According to MACE-MPA-0 (machine-learned potential), Mn2CoGe (P4/mmm) (-1.5% biaxial strain in the (001) plane) has a total energy per atom referenced to zero strain of 2.478 meV per atom and a mean in-plane stress σ$_{∥}$ (positive = tensile) of -2.188 GPa. According to HSE06, N$_{4}$S$_{3}$SeSr$_{10}$ (P1, No. 1) (-3% biaxial strain in the (010) plane) has a theoretical minimum vertical band gap of 1.823 eV, a harmonic average of the effective mass of holes over crystal directions of 1.626 m₀, a total energy per atom referenced to zero strain of 16.09 meV per atom and a mean in-plane stress σ$_{∥}$ (positive = tensile) of -3.499 GPa. According to r2SCAN, Al$_{2}$FeOV$_{4}$ (P$\bar{3}$m1, No. 164) has an average DOS within approximately ±0.2 eV of the Fermi level of 0.556 states/eV per atom. At the HSE06 level, SrLiAs (P63/mmc) shows a theoretical minimum vertical band gap of 1.936 eV. According to BLYP, Mn2Fe3Co5 (P4/mmm) (at 12 GPa) has an average DOS within approximately ±0.2 eV of the Fermi level of 1.355 states/eV per atom, a spin polarization ratio near the Fermi energy of 25.85 % and a maximum local spin moment of 1.772 Bohr magnetons. At the r2SCAN level, Ag$_{3}$Pt$_{12}$Sn (P4/mmm, No. 123) (on the lattice of Ni12Ag3Sn) shows a theoretical E$_{g}$ of 0.00 eV. At the HSE06 level, MnScSn (Pnma, No. 62) shows a net magnetization of 0.00 μ_B/atom. According to HSE06, BeCd$_{5}$S$_{2}$Te$_{4}$ (P3m1, No. 156) has a ΔH$_{f}$ of -0.58 eV/atom. At the r2SCAN+D3(BJ) level, In$_{2}$O$_{4}$Pb (Fd$\bar{3}$m, No. 227) shows an electron effective mass of 1.22 m₀. At the rev-vdW-DF2 level, β-gallium(II) selenide (+1% uniaxial strain along [0001], other dimensions held) shows an E$_{onset}$ (α = 10 μm⁻¹) of 2.662 eV, a reflectance at 589 nm of 30.18 %, a n(589 nm) of 3.430, an extinction coefficient k at 589 nm of 0.166, a n(193 nm) of 2.087 and an extinction coefficient k at 193 nm of 2.530. Measurements on unstrained GaSe (phase not stated) find a refractive index of 3 (at 514 nm). At the PET-OMat-S (machine-learned potential) level, KLaO$_{2}$ (P6$_{3}$/mmc, No. 194) (at 10 GPa) shows a volume per atom of 16.8 Å³/atom. In experiments on KLaO2 (R-3m) at ambient pressure, the volume is 18.49 Å³/atom (diffraction). At the r2SCAN level, CaN$_{5}$Zr$_{4}$ (I4/m, No. 87) shows a volumetric mass density of 6.386 g/cm³, an average distance from each atom to its closest neighbor of 2.274 Å, a unit cell dimension a of 7.310 Å, a c of 4.623 Å and an average Ca-site bond length (6 nearest neighbors) of 2.358 Å.